First-principles data

When MgSiAsP (space group I212121) is calculated with the RPA on formation and cohesion (on r2SCAN's orbitals), the cohesive energy in the random-phase approximation is 3.47 eV per atom.

In experiments on TiN (Fm-3m), the density is 5.3 g/cm³ (listed as bulk density) and the cohesive energy is 305 kcal/mol. We ran r2SCAN on rock-salt TiN (space group Fm-3m) and found that its density is 5.42 g/cc, its cohesive energy per atom is 6.68 eV per atom and its DOS at EF is 0.407 per eV per atom.

When the (101) surface of Ca2IrIn8 (space group P4/mmm) is calculated with r2SCAN, the surface energy σ is 0.78 J/m2.

We ran r2SCAN on TiVO3 (space group R3c) and found that its density is 4.77 g/cc, its decomposition energy ΔEd (compound minus competing phases) is -24 meV per atom and its cohesive energy per atom is 6.56 eV per atom.

We ran r2SCANh on Ti2VO4 (space group C2/m, monoclinic) and found that its total magnetic moment per atom is 0.00 μ_B/atom.

We ran r2SCAN on a BaAu5(11-21) slab (space group P6/mmm, hexagonal) and found that its surface energy σ is 0.70 J/m2.

When Li2ZrTeO6 (R3) is measured, the band gap is 4.08 eV. When Li2ZrTeO6 (space group R3) is calculated with HSE06, the computed band gap is 4.99 eV.

We ran G0W0 with the Wannier-Mott model (from r2SCAN) on MgAl2Te4 (space group I-4, tetragonal) (remark: with the binding by the Wannier-Mott model) and found that its computed optical gap E_opt from G_0W_0 plus the Bethe-Salpeter equation is 3.50 eV and its lowest direct exciton energy (G0W0+BSE) is 3.50 eV.

We ran r2SCAN on Ca5Cu6O12 (space group P2/c) and found that its highest magnetic moment on any atom is 0.62 μ_B, its Js is 0.00 T and its energy of the lowest non-ferromagnetic order relative to the ferromagnetic state is -6 meV per magnetic atom.

We ran r2SCAN on MnP-type MoAs (space group Pnma) and found that its shear modulus G is 87 GPa and its elastic modulus is 224 GPa.

When V3Si2O8 (space group P21/c, monoclinic) is calculated with HSE06, the computed smallest valence-to-conduction band separation at the same k-point is 0.65 eV.

We ran r2SCAN on Fe9Ga (space group P4/mmm, tetragonal) and found that its density is 7.96 g/cc, its decomposition energy ΔEd (compound minus competing phases) is 32 meV per atom, its cohesive energy per atom is 4.50 eV per atom and its DOS at EF is 0.57 per eV per atom.

When Zn2GeSiP4 (space group I-4) is calculated with r2SCAN, the total magnetic moment per atom is 0.00 μ_B/atom.

When In2BiAs (space group I-42d, tetragonal) is calculated with r2SCAN+rVV10, the ΔE (α-NaFeO2 type − this phase) is 98 meV per atom.

As measured, SiO2 (P41212) has a shear modulus of 39.1 GPa (low cristobalite) and a Young's modulus of 65.2 GPa (single crystal, Brillouin scattering). When cristobalite silicon(IV) oxide (space group P41212, tetragonal) is calculated with r2SCAN, the shear modulus G is 43 GPa and the elastic modulus is 65 GPa.

We ran r2SCAN on the (010) surface of NH4CaCl3 (space group Pmc21) and found that its surface energy σ is 0.26 J/m2.

When a Hf4NiGa(1 1 2) slab (space group P4/mcc, tetragonal) is calculated with r2SCAN, the surface energy σ is 2.02 J/m2.

We ran r2SCAN+rVV10 on PdAuO2 (space group P2/m, monoclinic) and found that its density is 10.53 g/cc, its decomposition energy ΔEd (compound minus competing phases) is 76 meV per atom, its cohesive energy per atom is 3.79 eV per atom and its DOS at EF is 0.05 per eV per atom.

As measured, NaO2 (Pnnm) has a volume of 13.53 Å³/atom (diffraction). We ran r2SCAN on NaO2 (sodium hyperoxide) (space group Cmce, orthorhombic) and found that its V/N is 12.7 A^3/atom.

When a MnFe2Co3(0 0 1) slab (space group P4/mmm, tetragonal) is calculated with r2SCAN, the surface energy σ is 2.38 J/m2.

We ran r2SCAN+DMFT at 600 K with a fixed double counting, paramagnetic on ZrV3C (space group Pnma) and found that its Eg (DMFT, paramagnetic) is 0.0 eV, its DMFT mass enhancement is 1.18, its largest instantaneous local magnetic moment along one axis from DMFT is 1.81 μ_B and its largest dynamically screened local magnetic moment along a single axis in the paramagnetic phase (DMFT) is 0.18 μ_B.

When CaMg2N2 (calcium magnesium nitride) (space group P-3m1, trigonal) is calculated with r2SCAN, the V/N is 13.1 A^3/atom.

When cubic perovskite strontium cobaltate is calculated with r2SCAN, the computed band gap is 0.00 eV.

We ran HSE06 on CuAlTeS (space group Cc, monoclinic) and found that its computed smallest valence-to-conduction band separation at the same k-point is 2.51 eV and its computed SOC-corrected band gap is 2.46 eV.